Simulation summary

In2PSb [R3m], -1.5% uniaxial strain along [0001] by DFT (r2SCAN) -> volume 30 Å³/atom
SnBaO2S [#123], at 10 GPa by WC -> density of states at the Fermi level 0.080 states/eV per atom
Al2SeS [#156], biaxially strained by +0.8% in the (0001) plane by PBE+D3(BJ) -> volume 23 Å³/atom
TiNb2N3 [P-3m1], on the lattice of HfNb2N3 by DFT-PBEsol -> mean distance to the nearest neighbour 2.198 Å, mean distance from the Ti site to its 6 nearest neighbours 2.167 Å
thortveitite-type Mg2As2O7 [#12], -1% strain applied along the [100] axis by DFT-PBE -> hole mass (harmonic mean over directions) 1.399 m_e, energy relative to the unstrained cell 0.428 meV/atom, uniaxial stress, positive in tension -0.923 GPa
cubic AlP, under +3.38% shear between [110] and [001] by GFN1-xTB (tight binding) -> energy relative to the unstrained cell 3.757 meV/atom, shear stress 1.666 GPa
TaNb4N5 [Amm2], +2.4% biaxial strain in the (010) plane by DFT-PBEsol -> density of states within about 0.2 eV of the Fermi level 0.081 states/eV per atom, energy relative to the unstrained cell 27.11 meV/atom, mean in-plane stress, positive in tension 16.97 GPa
AlGa2InO6 [#8] by DFT-PBE -> electron effective mass 0.25 m_e
Sn2Cu3Ag3 [#6], biaxially strained by +1.5% in the (001) plane by PET-OMAD-S (machine-learned potential) -> energy relative to the unstrained cell 1.669 meV/atom, mean in-plane stress, positive in tension 1.194 GPa
Mo3WS8 [#44], biaxially strained by -1.5% in the (010) plane by PET-OMat-S+D3(BJ) (machine-learned potential) -> energy relative to the unstrained cell 6.532 meV/atom, mean in-plane stress, positive in tension -4.079 GPa
Pt5InSi [P4/mmm] by DFT-PBEsol (remark: doubtful: it includes the strain energy of another functional's geometry) -> formation energy -0.5 eV/atom
NdLaH6 [#166] by PET-OMat-S (machine-learned potential) -> formation energy -0.6 eV/atom
InGaSSe [P-6m2] by PBE+D3(BJ) -> volume 25 Å³/atom
auricupride (Cu3Au), biaxially strained by -0.8% in the (001) plane by DFT-PBE -> density of states within about 0.2 eV of the Fermi level 0.294 states/eV per atom, energy relative to the unstrained cell 0.658 meV/atom, mean in-plane stress, positive in tension -1.058 GPa
Sn2GeSi3N8 [#6] by DFT-PBE -> volume 13 Å³/atom
Ni8SiGe3 [#187] by PET-OMat-S (machine-learned potential) -> volume 12 Å³/atom
GeSi4C5 [#119] by PET-OMat-S (machine-learned potential) -> lowest optical phonon at the zone centre (negative if imaginary) 179.2 cm⁻¹
NaO [P42/mmc] by DFT-PBEsol -> volume 16 Å³/atom [experimental value: NaO (P-62m): volume = 12.48 Å³/atom (diffraction)]
wurtzite HgTe, biaxially strained by +1.5% in the (11-20) plane by PBE+D3(BJ) -> energy relative to the unstrained cell 2.489 meV/atom, mean in-plane stress, positive in tension 0.852 GPa
Cd4CCl4 [I4/mmm] by DFT (r2SCAN) -> electron effective mass 0.16 m_e
MoSnS4 [#10] by rev-vdW-DF2 -> volume 21 Å³/atom
CuRb3O2 [#167] by SevenNet-0 (machine-learned potential) -> lowest optical phonon at the zone centre (negative if imaginary) 39.65 cm⁻¹
Ru2TiTa [#123], under +3% shear between [110] and [001] by DFT (r2SCAN) (remark: doubtful) -> density of states within about 0.2 eV of the Fermi level 0.792 states/eV per atom
Cd2Mg2O3S [#123] by PBE+D3 -> calculated smallest direct gap 1.607 eV
Cd3Hg2Te5 [R3m] by DFT-PBE (remark: without LO-TO splitting) -> highest zone-center phonon 144 cm-1
LaYAl2O6 [Imm2] by DFT-PBE (remark: doubtful: it includes the strain energy of another functional's geometry) -> formation energy -3.2 eV/atom
AlBN2 [P3m1], at 2 GPa by HSE06@PBE -> calculated smallest direct gap 6.588 eV
SiC [#160] by AM05 -> volume 11 Å³/atom [experimental value: SiC (P3m1): volume = 10.34 Å³/atom (diffraction)]
WSiGe [#153] by DFT (r2SCAN) -> lattice constant a 4.690 Å, lattice constant c 6.699 Å, density 11.11 g/cm³, mean distance to the nearest neighbour 2.606 Å, shortest distance from W to its first shell of neighbours 2.608 Å, longest distance from W to its first shell of neighbours 2.746 Å
Ge2SSe, two-dimensional crystal, under an in-plane biaxial strain of -2% by HSE06@PBE -> electron affinity 3.0 eV
NbWSe2Te2 [#187] by r2SCAN+D3(BJ) -> calculated band gap 0.0 eV
B2 MnV by DFT (LDA) -> volume 11 Å³/atom [experimental value: volume = 12.19 Å³/atom (diffraction)]